First-principles data

[PBE] ordered Si0.5Sn0.125Ge0.375 (Pm, no. 6): formation energy = 0.07 eV per atom
[PBEsol] (111) vacancy-ordered double perovskite cesium hafnium chloride surface, slab thickness = 17.8 Å: computed smallest direct gap = 4.159 eV [measured: bulk Cs2HfCl6 (Fm-3m): optical gap = 5.6 eV (powder, photoluminescence excitation maximum of the intrinsic 375 nm emission)]
[PBEsol] PtPdSi2 (P21/m, no. 11), neutral Si vacancy (site 1 of 2), 32-atom cell, chemical potentials of the pure elements: formation energy = 1.09 eV
[LAK] Sc3In2AlN6 (P4mm, no. 99), neutral In vacancy (site 2 of 2), 48-atom supercell: net spin moment of the cell = 3 μB, largest spin moment on one atom = 0.309 μB
[PBE] TlGaAl2 (P2/m) (remark: doubtful: it includes the strain energy of another functional's geometry): energy of mixing from GaAl and TlAl in the R-3m structure = 56.82 meV/atom
[MACE-MPA-0 (machine-learned potential)] ordered GaP0.75As0.25 (Amm2, no. 38), neutral P vacancy (site 1 of 2), 32-atom cell, chemical potentials of the pure elements: formation energy = 2.60 eV
[SevenNet-l3i5 (machine-learned potential)] ordered Sn0.0625Si0.4375Ge0.5 (Pm, no. 6), neutral Si on the Ge site (site 7 of 8), 32-atom cell, chemical potentials of the pure elements: formation energy = 0.03 eV
[HSE06] matlockite-type SrFI, freestanding sheet, 1 ML: computed smallest direct gap = 5.755 eV
[r²SCAN] Heusler VCo2Sn: net magnetic moment = 0.75 μB per atom [measured: saturation moment per atom = 0.302 μB (L2_1 Heusler)]
[RPBE] Cu2InAlO4 (P-6m2, no. 187) (remark: doubtful: it includes the strain energy of another functional's geometry): formation energy = -1.31 eV per atom
[PET-OMat-S (machine-learned potential)] BC2N (Pmm2, no. 25), neutral B on the C site (next to 2 C and 2 N), 32-atom cell, chemical potentials of the pure elements: formation energy = -1.01 eV
[PBEsol] (110) zinc-blende ZnSe surface, slab thickness = 4.0 Å: ionization potential = 5.79 eV [measured: ionisation energy = 6.82 eV ((110) face)]
[PBE+D3] alpha-germanium nitride, C-on-N substitution (site 4 of 4), 1-in-16 replacement (remark: doubtful: it includes the strain energy of another functional's geometry): substitution energy = 2.72 eV
[HSE06@PBE] (110) Li3PS2Se2 surface (Fmm2, no. 42), slab thickness = 11.6 Å (remark: doubtful: the step to a band edge, which was taken from another method's bands, may not hold here): electron affinity = 3.37 eV
[PBE] LaYAl2O6 (R32, no. 155) (remark: doubtful): hole mass (harmonic mean over directions) = 1.010 m_e
[r²SCAN] ordered Sn0.5Si0.5O2 (Cmmm, no. 65), N-on-O substitution (3-fold site), 1-in-16 replacement (remark: doubtful: it includes the strain energy of another functional's geometry): substitution energy = 4.62 eV
[LDA] (11-20) SrCdF4 surface (R-3m, no. 166), slab thickness = 5.9 Å: ionization potential = 6.83 eV
[PET-MAD-S 1.6+D3(BJ) (machine-learned potential)] SrIn2P2 (P63/mmc, no. 194): volume = 26.0 Å³ per atom [measured: volume = 25.86 Å³/atom (90 K, diffraction)]
[PBE] (11-20) ScZnInO4 surface (R3m, no. 160), slab thickness = 8.5 Å: ionization potential = 5.12 eV
[PBEsol] (100) TiNiGeSi surface (Pmn21, no. 31), slab thickness = 5.8 Å: work function = 4.50 eV
[SevenNet-l3i5+D3(BJ) (machine-learned potential)] strontium nitride fluoride (Sr2NF) (R-3m, no. 166), (11-20) face, slab thickness = 7.6 Å: surface energy = 1.07 J/m²
[PBEsol] NbSnS4, Al substituting for Sn in a sheet, 25% Al (remark: doubtful): density of states within about 0.4 eV of the Fermi level = 0.289 states/eV per atom
[PBEsol] (100) Cd3SeTe2 surface (Imm2, no. 44), slab thickness = 6.8 Å: computed band gap = 1.49 eV
[PBEsol] (100) La2Ni2In surface (P4/mbm, no. 127), slab thickness = 11.3 Å: computed band gap = 0.00 eV [measured: bulk La2Ni2In (P4/mbm): band gap = 0 eV (a metal, no gap)]
[HSE06] HfTiS2Se2 (P3m1, no. 156): computed widest gap near the Fermi level = 0.788 eV, computed gap between filled and empty levels = 0.788 eV
[PBE] RuSi2 (Fm-3m, no. 225): density of states within about 0.4 eV of the Fermi level = 0.630 states/eV per atom, highest zone-centre vibration of the computed cell = 286.0 cm⁻¹
[PBE] Hf4SeS3Te4, freestanding sheet: formation energy = -1.17 eV per atom
[r²SCAN] InGaAl2P4 (Pm, no. 6): mean distance from In to its 4 nearest neighbours = 2.530 Å
[vdW-DF] Mo3SnS8 (P-6m2, no. 187), Re-on-Mo substitution (site 2 of 2), 16.7% Re doping: density of states within about 0.4 eV of the Fermi level = 0.190 states/eV per atom, spin polarisation near the Fermi level = 5.86 %
[LDA] RbKSn2O3 (R-3m, no. 166): mean electron effective mass = 0.22 electron masses
[PBEsol] ZnGaAlO4 (Imma, no. 74), Li-on-Zn substitution, 1-in-4 replacement: substitution energy = 1.14 eV
[r²SCAN] cobalt chromite (CoCr2O4) (I41/amd, no. 141), Sb-on-Co substitution, 1-in-4 replacement (remark: doubtful): substitution energy = 3.21 eV